[r2SCAN] Tl2O3 (space group R-3): volume = 15.0 Å^3/atom [measured: Tl2O3 (Ia-3): volume = 14.61 Å³/atom (diffraction)]
[r2SCAN] Co4Fe3 (space group I4/mmm): volume = 11.3 Å^3/atom
[r2SCAN+rVV10] Ga2S9 (space group Aea2): volume = 24.9 Å^3/atom
[r2SCAN+rVV10] NiTe2 (space group Fd-3m): volume = 24.2 Å^3/atom [measured: NiTe2 (P-3m1): volume = 22.94 Å³/atom (diffraction)]
[r2SCAN] SrGeO2 (space group Pbcm): volume = 16.4 Å^3/atom
[r2SCAN] FeSi2B12 (space group Pnma): volume = 9.2 Å^3/atom
[r2SCAN] PdMnGe2 (space group Cmc2_1): volume = 17.3 Å^3/atom
[r2SCAN+U] BaMgVF6 (space group Cccm): volume = 14.8 Å^3/atom
[r2SCAN] Cu2GeO5 (space group C2/c): volume = 9.7 Å^3/atom
[r2SCAN] InFeMg3N4 (space group P6_3mc): volume = 12.9 Å^3/atom
[r2SCAN] Zn3O (space group Pmc2_1): volume = 13.3 Å^3/atom
[r2SCAN] AlGe2N3 (space group Pmn2_1): volume = 13.0 Å^3/atom
[r2SCAN] IrRe4C (space group Pmm2): volume = 13.0 Å^3/atom
[r2SCAN+rVV10] Cu2Bi2Se5 (space group R-3m): volume = 24.8 Å^3/atom
[r2SCAN+U] MnTiGeO6 (space group Pmn21): volume = 9.7 Å^3/atom
[r2SCAN] BaGeO6S (space group P-1): volume = 14.6 Å^3/atom
[r2SCAN] Th3P2N2 (space group R-3m): volume = 22.1 Å^3/atom
[r2SCAN+rVV10] TiCuBiO4 (space group Pmc2_1): volume = 14.0 Å^3/atom
[PBEsol] V8ReGe (space group P2/m): volume = 13.2 Å^3/atom
[r2SCAN] InMg3Sr (space group Immm), non-spin-polarized: volume = 27.0 Å^3/atom
[r2SCAN+rVV10] Cu2SiO6Se (space group P1): volume = 12.5 Å^3/atom
[r2SCAN] ordered K0.5Li1.5TiF6 (space group R-3): volume = 28.1 Å^3/atom
[r2SCAN+rVV10] MnNdAsTe (space group Pmmn): volume = 26.4 Å^3/atom
[r2SCAN+U] ScFeCaO4 (space group Pnma): volume = 11.2 Å^3/atom
[r2SCAN+rVV10] MoPNSe3 (space group Amm2): volume = 21.6 Å^3/atom
[HSE06+D3] Tl6SeS2 (space group P31m): volume = 28.2 Å^3/atom
[r2SCAN] Cu2Ca2Te3 (space group C2/m): volume = 26.8 Å^3/atom
[r2SCAN+U] MnFeRuO6 (space group P312): volume = 10.0 Å^3/atom
[r2SCAN+rVV10] GaCoSe3 (space group Cmc2_1): volume = 21.2 Å^3/atom
[r2SCAN+U] VSi(BO3)2 (space group R-3): volume = 8.4 Å^3/atom
[r2SCAN] ordered Mg0.6Cd0.4O (space group P2_1/m): volume = 11.0 Å^3/atom
[r2SCAN+rVV10] Ni3VP3 (space group Pnma): volume = 12.1 Å^3/atom